Calculated properties

* InGeGaTe$_{3}$ [I4mm]: PET-OMat-S (machine-learned potential) cell volume per atom 28.8 Å3/atom
* barium calcium tungsten oxide [C2/m]: PBEsol cell volume per atom 14.6 Å3/atom [experiment: Ba2CaWO6 (I4/m): volume = 14.76 Å³/atom (diffraction)]
* ZrSrAs$_{2}$O$_{8}$ [C2/m]: BEEF-vdW cell volume per atom 15.8 Å3/atom
* Pb$_{3}$SiGe$_{4}$ [Amm2]: PBEsol cell volume per atom 28.7 Å3/atom